PBEsol+U predicts that As substituting for S (site 1 of 5) in CdZn5S5Se (Cm) (1 in 15) (remark: doubtful: the moment doesn't fit the electron count, so bands are partly filled on this k-mesh) has a total spin magnetic moment of the cell of 0.605 Bohr magnetons and a maximum local spin moment of 0.153 Bohr magnetons. N12-SX predicts that the (010) surface of LiLa2O3H (Immm) (9.3 Å film) has an electron affinity χ of 1.20 eV. r²SCAN+SOC predicts that a (110)-oriented surface of Heusler HfPd2Sn (4.6 Å thick layer) has a density of states N(E) averaged over approximately E_F ± 0.2 eV of 0.658 states/eV per atom. r²SCAN gives Ti2N2O (Cmc21) (remark: doubtful) a m_h* (harmonic average over directions) of 2.063 mₑ. HSE gives a (010)-oriented surface of orthorhombic AgAlS2 (Pna21) (7.9 Å thick layer) a computed min. direct gap of 3.294 eV. Experimentally, bulk AgAlS2 (I-42d) has a band gap of 3.13 eV (single crystal, room-temperature gap). r²SCAN predicts that C-site P in tetragonal Hf4ZrC4 (I4/m) (substituted fraction x = 1/16) has a substitutional energy of 0.51 eV. r²SCAN predicts that rhombohedral Ga4AlN2As3 (R3m) has a density of states N(E) averaged over approximately E_F ± 0.2 eV of 0.067 states/eV per atom. WC gives cubic Ta3NbCo8Ga4 (Pm-3m) a density of states N(E) averaged over approximately E_F ± 0.4 eV of 0.505 states/eV per atom, a spin polarization near the Fermi level of 2.53 %, a maximum local spin moment of 0.964 Bohr magnetons, a spin-orbit-induced magnetic anisotropy energy (positive for an easy axis) of 0.000 meV/atom, a MAE per unit volume (positive for easy-axis anisotropy) of 0.000 MJ/m³ and an orbital magnetic moment of the most magnetic element of 0.053 Bohr magnetons. PET-MAD-S 1.6 (machine-learned potential) predicts that a neutral Ge interstitial in hexagonal Hf3Ti2Ge3 (P63/mcm) (32-atom supercell, elemental reference states) has a defect formation enthalpy ΔH_f of 0.05 eV. GGA-PBEsol gives Ti6PtAu (Pm-3) a density of states N(E) averaged over approximately E_F ± 0.4 eV of 1.141 states/eV per atom. DD-RSH-CAM gives Co substituting for Al in AlN (F-43m) (3.7% Co) a computed E_LUMO − E_HOMO of 4.064 eV, a total spin magnetic moment of the cell of 4 Bohr magnetons and a maximum local spin moment of 3.246 Bohr magnetons. r²SCAN predicts that the (100) surface of In2AlSb3 (Pmmn) (10.0 Å film) (remark: doubtful: it includes the strain energy of another functional's geometry) has a γ_surf of 0.34 J m-2. r²SCAN+D3(BJ) predicts that F-site S in cubic Rb2CaZnF6 (Fm-3m) (substituted fraction x = 1/24) has a total spin magnetic moment of the cell of 1 Bohr magnetons and a maximum local spin moment of 0.567 Bohr magnetons. HSE gives rhombohedral Y2CoNiO6 (R-3) a computed largest eigenvalue gap in the neighborhood of the Fermi level of 2.435 eV, a computed E_LUMO − E_HOMO of 0.000 eV and a maximum local spin moment of 1.247 Bohr magnetons. GGA-PBEsol predicts that a (10-11) thin film of Ta7Cr6 (≈8 Å thick, Cr → Fe substitution at the outermost Cr sites) has a vacuum work function of 4.26 eV. rVV10 gives hexagonal U2Co3Si (P63/mmc) a net magnetic moment μ of 0.14 Bohr magnetons per atom.